DFT results

| Formula | Space group | Case | measured | Method | Remark | Enthalpy of formation [eV/atom] |
|---|---|---|---|---|---|---|
| ordered Sc$_{0.625}$Al$_{0.375}$N | No. 156 | - | - | PET-MAD-S 1.6 (machine-learned potential) | - | -1.80 |
| BiSbS3 | Immm | - | - | PET-OMAD-S (machine-learned potential) | - | -0.08 |
| ScB$_{2}$N$_{3}$ | No. 42 | - | - | r2SCAN+rVV10 | - | -1.23 |
| FeCoGe2 | P21 | - | - | SevenNet-l3i5 (machine-learned potential) | - | -0.18 |
| Hf$_{4}$AgCu | No. 12 | - | - | DFT (PBEsol) | - | -0.13 |
| lithium orthozirconate | No. 63 | - | Li4ZrO4 (phase not stated): formation enthalpy -567 kcal/mol (single crystal, 298 K) | MACE-MPA-0 (machine-learned potential) | - | -2.51 |
| GaAl$_{2}$N$_{3}$ | No. 8 | ordered Cm structure with 39% unlike-atom pairs | - | PET-OMat-S (machine-learned potential) | - | -1.15 |
| RbKNiF$_{5}$ | No. 63 | - | - | PBE+U | - | -2.52 |
| ordered Zr$_{0.5}$Ti$_{0.5}$O$_{2}$ | No. 164 | - | ZrTiO4 (alloy, Pbcn): formation enthalpy -2024 kJ/mol (298 K, oxide-melt solution calorimetry) | DFT (LDA) | doubtful: it includes the strain energy of another functional's geometry | -3.31 |
| Mn4ZnAl11 | P4mm | - | - | DFT (PBE) | - | -0.17 |
| Mg4CePtAg2 | R-3m | - | - | DFT (PBEsol) | - | -0.22 |
| K$_{4}$HfCO$_{6}$ | No. 44 | - | - | DFT (LDA) | doubtful: it includes the strain energy of another functional's geometry | -2.25 |
| ordered Hf$_{0.25}$Zr$_{0.25}$Ti$_{0.5}$Si | No. 47 | - | - | DFT (PBEsol) | - | -0.57 |
| TlAlAs$_{2}$ | No. 123 | - | - | PET-MAD-S 1.6 (machine-learned potential) | - | 0.06 |
| Mn$_{2}$Co$_{2}$N | No. 65 | - | - | DFT (PBEsol) | - | -0.18 |
| Li2Pd3TeO8 | R-3m | - | - | r2SCAN+rVV10 | - | -1.01 |
| Mn$_{3}$Al | No. 139 | - | - | SevenNet-l3i5 (machine-learned potential) | doubtful: it relaxed to a cell whose proportions differ from the given one's by over 8% | -0.12 |
| GdCo$_{5}$As$_{2}$P | No. 63 | - | - | PBE+U | - | -0.53 |
| lead hafnium oxide | No. 62 | - | - | DFT (PBEsol) | - | -2.66 |
| In$_{3}$Sc$_{2}$AlN$_{6}$ | No. 157 | - | - | DFT (r2SCAN) | doubtful: it includes the strain energy of another functional's geometry | -0.93 |
| HfZrTiN$_{3}$ | No. 12 | - | - | DFT (PBEsol) | - | -1.87 |
| CuTa | No. 63 | - | - | AM05 | - | 0.11 |
| Nb$_{3}$MoCo$_{12}$ | No. 123 | - | - | SevenNet-0 (machine-learned potential) | - | -0.12 |
| MoReSe$_{4}$ | No. 187 | - | - | LAK | doubtful: it includes the strain energy of another functional's geometry | -0.30 |